Computed values

With MACE-MPA-0 (machine-learned potential), we obtain for ordered Zn3Sb1.5As0.5 (R-3m, no. 166) a volume of 24.9 A^3/atom.
Calculations on TlAgSe (P4/mmm, no. 123) (at 15 GPa) with PET-MAD-S 1.6 (machine-learned potential) yield a volume of 23.2 A^3/atom. Experiment gives TlAgSe (Pnma) at ambient pressure a volume of 25.11 Å³/atom (diffraction).
Calculations on NaLiO (P6_3/mmc, no. 194) with GW (G0W0 from PBE) yield a computed bandgap energy of 5.85 eV.
With rSCAN, we obtain for LaScO3 (P3m1, no. 156) an average electron effective mass of 1.01 mₑ.
Calculations on HfSiO4 (Imm2) (at 7.5 GPa) with DFT-PBE yield a volume of 17.9 A^3/atom. As measured, HfSiO4 (I41/amd) at ambient pressure has a volume of 10.73 Å³/atom (diffraction).
With DFT (r2SCAN), we obtain for Na2Mg2CTe (Pmm2, no. 25) (remark: doubtful) a mean density of states in a window of roughly ±0.2 eV centred on EF of 0.030 states/eV per atom.
Calculations on CrNiF4 (Cmmm, no. 65) with DFT-PBEsol (remark: not the ground state) yield a volume of 11.5 A^3/atom.
With DFT (r2SCAN), we obtain for Zn3S2Se (R3, no. 146) an average electron effective mass of 0.18 mₑ.
With DFT-PBEsol, we obtain for NbMoN2 (Imm2, no. 44) (+3% biaxial strain in the (001) plane) a volume of 10.7 A^3/atom.
With SevenNet-l3i5 (machine-learned potential), we obtain for CuAgBr2 (R3m) an elastic stiffness c44 of 3.74 GPa, a Poisson's ratio (Voigt–Reuss–Hill average) of 0.416, a longitudinal acoustic velocity (polycrystalline average) of 2.762 km s⁻¹, a polycrystalline shear wave velocity of 1.049 km s⁻¹ and a θD from the mean sound velocity of 117.9 K.
Calculations on alpha-Ti (P6_3/mmc, no. 194) (+1.5% biaxial strain in the (0001) plane) with DFT (LDA) yield a volume of 16.3 A^3/atom. In the lab, unstrained Ti (P63/mmc) shows a volume of 17.64 Å³/atom (diffraction).
With HSE06@PBE, we obtain for Na3Cl2I (P-3m1, no. 164) (+0.8% biaxial strain in the (0001) plane) a computed minimum direct band gap of 3.895 eV.